magnesium antimonide (P-3m1) was studied in r2SCAN meta-GGA, where its volume per atom equals 26.2 A^3/atom. When it is measured, the volume is 26.18 Å³/atom (diffraction).
Li2TaBiO6 (R3) was studied in r2SCAN+rVV10, where its hole effective mass (harmonic mean over directions) equals 2.133 m0.
BaNiSn3 (I4mm) was studied in DFT (PBEsol), where its volume per atom equals 24.8 A^3/atom.
V2CSn (R-3m) was studied in SevenNet-0 (machine-learned potential), where its wavenumber of the lowest-lying optical phonon at the Brillouin zone centre (negative if imaginary) equals 92.10 1/cm.